{"compound": "Na1 Sb1 Zn1", "space_group": "No. 129", "method": "PET-OMAD-S (machine-learned potential)", "average volume per atom [Å³/atom]": 24, "observed": "volume 24.61 Å³/atom (diffraction)"}
{"compound": "Li1 Ni1 S1 Se1", "space_group": "No. 156", "method": "RPBE", "density of states within about 0.4 eV of the Fermi energy [states/eV per atom]": 0.601}
{"compound": "ordered Si0.5Sn0.5", "space_group": "No. 194", "method": "DFT (PBE)", "density of states within about 0.2 eV of the Fermi energy [states/eV per atom]": 0.513, "total energy with respect to the P-3m1 structure [meV per atom]": 144.6}
{"compound": "half-Heusler NiMnSb", "space_group": "F-43m", "method": "DFT (PBEsol)", "density of states within about 0.2 eV of the Fermi energy [states/eV per atom]": 0.246, "⟨vF⟩ [10⁵ m/s]": 8.121, "electron spin polarization in an energy window around EF [%]": 94.93, "maximum site-projected spin moment [Bohr magnetons]": 3.528, "observed": "ordered moment 3.85 μB (half-Heusler, for Mn, spin moment only, XMCD sum rules)"}
{"compound": "fcc Y", "method": "revTPSS", "density of states within about 0.2 eV of the Fermi energy [states/eV per atom]": 1.574, "⟨vF⟩ [10⁵ m/s]": 3.469, "shear modulus (VRH average) [GPa]": 24.46, "Young's modulus E in the Hill approximation [GPa]": 60.98, "elastic stiffness constant C11 [GPa]": 59.38, "elastic stiffness constant C12 [GPa]": 30.45, "observed": "Y (P63/mmc): shear modulus 25 GPa (polycrystal, 298 K); Y (hexagonal, P63/mmc): Young's modulus 63.5 GPa"}
{"compound": "Al1 B1 O3", "space_group": "No. 167", "system": "in the unit cell of GaBO3", "method": "DFT (PBE)", "softest optical mode frequency at q = 0 (negative if unstable) [cm⁻¹]": 257.1, "mean clamped-ion dielectric constant": 3.258, "polarization-averaged long-wavelength refractive index": 1.805, "birefringence n∥ − n⊥ relative to the optic axis": -0.095}
{"compound": "ordered YIn0.5Ga2.5", "space_group": "No. 139", "method": "DFT (PBE)", "shear modulus (VRH average) [GPa]": 31.98, "Young's modulus E in the Hill approximation [GPa]": 82.13, "elastic stiffness constant C11 [GPa]": 109.7, "elastic stiffness constant C12 [GPa]": 41.59, "elastic stiffness constant C13 [GPa]": 39.27, "elastic stiffness constant C33 [GPa]": 110.7}
{"compound": "Ru2 Ta1 Ti1", "space_group": "No. 123", "system": "ε_[001] = +1%, uniaxial", "method": "SevenNet-l3i5 (machine-learned potential)", "strain energy per atom [meV per atom]": 0.357, "axial stress under uniaxial loading (tensile positive) [GPa]": 0.711}